## wurtzite GaP in P63mc, +1.5% biaxial strain in the (10-10) plane
M06-SX results
calculated band gap: 2.0 eV
lab value: GaP (P63mc): band gap 2.19 eV (nanostructure, film, 10 K, photoluminescence excitation)